formula, symmetry, experiment, functional, ΔEf [eV atom⁻¹]
KSb2, C2/m, -, r²SCAN, -0.4
PbO, R3, "PbO (litharge, P4/nmm): formation enthalpy -217.3 kJ/mol, or -1.126 eV/atom (298 K)", optB86b-vdW, -1.2
cristobalite-like GeSe2, I-42d, GeSe2 (P21/c): formation enthalpy -102 kJ/mol (by combustion calorimetry in fluorine), r²SCAN+rVV10, -0.3
BaInAlSe4, Ama2, -, r²SCAN+rVV10, -1.4
LaAlCO, P4/nmm, -, r²SCAN+D4, -1.5
LuYV2O8, I-4m2, -, r²SCAN, -3.3
MgTiNi2Sb2, R3m, -, PBE, -0.5
Rb7Ni2F11, I4/mmm, -, r²SCAN+U, -2.8